ordered Ga₀.₅Al₀.₅Te, two-dimensional crystal, in-plane strain: -0.8%, biaxial by DFT-PBEsol (remark: doubtful) -> E_vac − E_VBM 5.44 eV
Sn₂AsPCl₂, two-dimensional crystal by DFT-PBEsol (remark: doubtful) -> E_vac − E_VBM 5.74 eV
AlGaIn₂Se₆ (P6̄m2) by DFT-r2SCAN -> lowest ω_opt(Γ) (< 0 if imaginary) -116.3 cm-1
WGeSi (I4mm) by PET-OMat-S (machine-learned potential) -> elastic stiffness constant C44 143.1 GPa
AuCd (P-6m2) by PW91 (remark: doubtful) -> average vF 12.24 10⁵ m/s
Rh₃W (P6₃/mmc), under biaxial strain of -2% in the (0001) plane by DFT-PBE -> average volume per atom 14.0 Å³ per atom; vs experiment: unstrained Rh3W (P63/mmc): volume = 14.00 Å³/atom (diffraction)
SnO, sheet, +4% biaxial strain in its plane by DFT-PBEsol -> calculated band gap 2.45 eV
Ti₂HfPb₃O₉ (P4mm) by DFT-PBEsol -> CBM effective mass 0.81 m_0
MoTaS₄ (P6̄m2), under biaxial strain of +1% in the (0001) plane by optB88-vdW (remark: without LO-TO splitting) -> top zone-centre optical mode 427 cm-1
quartz (silicon dioxide) (P3₂21) by PET-OMat-S (machine-learned potential) -> average volume per atom 13.3 Å³ per atom; vs experiment: volume = 12.56 Å³/atom (diffraction)
NiPt₂Co (Cm) by r²SCAN+rVV10 (remark: doubtful: it includes the strain energy of another functional's geometry) -> enthalpy of formation -0.10 eV per atom
Ga₂Zn₂Au (Ccc2), under biaxial strain of -1.5% in the (010) plane by DFT-PBE (remark: doubtful) -> mean biaxial stress (tension positive) -1.079 GPa